In experiments on unstrained ZrN (Fm-3m), the volume is 11.99 Å³/atom (diffraction). Within PET-OMAD-S (machine-learned potential), B1 ZrN (+2.25% uniaxial strain along [001]) is found to have a volume per atom of 12.0 Å^3/atom. When unstrained TaC (Fm-3m) is measured, the volume is 11.04 Å³/atom (diffraction). Within PET-OMat-S (machine-learned potential), rock-salt TaC (Fm-3m) (+0.75% biaxial strain in the (110) plane) is found to have a volume per atom of 11.3 Å^3/atom. Within DFT-r2SCAN, orthorhombic NbMoPt2 (Pmm2) is found to have a volume per atom of 15.6 Å^3/atom. Within SevenNet-l3i5 (machine-learned potential), Ca2MgZn3O6 (R3) is found to have a volume per atom of 14.0 Å^3/atom. rhombohedral TaNb6C7 (R-3m) (+2% uniaxial strain along [11-20]) was studied in PET-MAD-S 1.6 (machine-learned potential), where its volume per atom equals 11.4 Å^3/atom. rhombohedral NiCoSi4 (R-3m) (at 16 GPa) was studied in DFT-PBEsol, where its volume per atom equals 11.8 Å^3/atom. CoPtGeSi (P21) was studied in PET-OMat-S (machine-learned potential), where its volume per atom equals 14.0 Å^3/atom. Within PET-OMat-S (machine-learned potential), monoclinic SnGeSi4N8 (Pm) (-1% biaxial strain in the (001) plane) is found to have a volume per atom of 11.7 Å^3/atom. Within DFT-PBEsol, Ba2FeNbO6 (I4/mmm) is found to have a volume per atom of 13.1 Å^3/atom. rhombohedral HfNb3N4 (R-3m) was studied in PET-OMAD-S (machine-learned potential), where its volume per atom equals 10.7 Å^3/atom. B2 AlIr (Pm-3m) was studied in PET-OMAD-S (machine-learned potential), where its volume per atom equals 13.4 Å^3/atom. Within DFT-PBEsol, tetragonal ZnGeSi2N4 (I-4) is found to have a volume per atom of 11.2 Å^3/atom. Within DFT-r2SCAN, orthorhombic HfNbTi2Si4 (Pmmm) (remark: doubtful: the cell's symmetry or starting geometry may have kept it from a lower structure) is found to have a volume per atom of 15.6 Å^3/atom. Within DFT-PBEsol, tetragonal TaVS5 (I4mm) (at 2 GPa) is found to have a volume per atom of 29.9 Å^3/atom. Within MACE-MPA-0 (machine-learned potential), tetragonal PdFe2CoNi8 (P4/mmm) is found to have a volume per atom of 11.5 Å^3/atom. Within DFT-PBE, tetragonal ScTaFe3Pt3 (P-4m2) is found to have a volume per atom of 14.7 Å^3/atom. Measurements on unstrained KHF2 (I4/mcm) find a volume of 13.68 Å³/atom (diffraction). tetragonal KHF2 (I4/mcm) (-2.4% biaxial strain in the (110) plane) was studied in DFT (LDA), where its volume per atom equals 11.8 Å^3/atom. Within DFT-PBE, rhombohedral MgZnO2 (R-3m) (+3% uniaxial strain along [0001]) is found to have a volume per atom of 10.1 Å^3/atom. Within DFT-PBE, rhombohedral NaBiS2 (R-3m) is found to have a volume per atom of 24.5 Å^3/atom. trigonal Ga3InN4 (P3m1) was studied in SevenNet-0+D3(BJ) (machine-learned potential), where its volume per atom equals 12.5 Å^3/atom. Fe3Al (Fm-3m) was studied in DFT-PBE, where its volume per atom equals 11.8 Å^3/atom. When Pt (Fm-3m) is measured, the volume is 15.08 Å³/atom (diffraction). fcc Pt was studied in DFT-PBEsol, where its volume per atom equals 15.0 Å^3/atom. GaIn2AsSb2 (Imm2) was studied in DFT-r2SCAN, where its volume per atom equals 30.7 Å^3/atom. Within DFT-PBEsol, tetragonal VAu4 (I4/m) (+2.4% biaxial strain in the (110) plane) is found to have a volume per atom of 16.9 Å^3/atom. Within DFT-PBEsol, KLaTi2O6 (Amm2) is found to have a volume per atom of 11.7 Å^3/atom. monoclinic Mo5CrN6 (C2/m) (-2% biaxial strain in the (001) plane) was studied in DFT-PBEsol, where its volume per atom equals 9.2 Å^3/atom. tetragonal Li4ZrTiSi2O10 (P4mm) was studied in DFT-PBEsol, where its volume per atom equals 10.5 Å^3/atom. rhombohedral Mg2SnGeO6 (R3) (+2% uniaxial strain along [11-20]) was studied in SevenNet-0 (machine-learned potential), where its volume per atom equals 11.0 Å^3/atom. rhombohedral GeSiCSn (R3m) (+1.2% biaxial strain in the (10-10) plane) was studied in DFT-PBE, where its volume per atom equals 19.3 Å^3/atom. rhombohedral In5N2As3 (R3m) was studied in DFT-PBEsol, where its volume per atom equals 22.6 Å^3/atom. Within DFT-PBEsol, monoclinic Ga3AlN4 (Cm) (-1.2% uniaxial strain along [001]) is found to have a volume per atom of 11.1 Å^3/atom. Within DFT-PBEsol, hexagonal V3TaNb2C6 (P-6) is found to have a volume per atom of 11.0 Å^3/atom.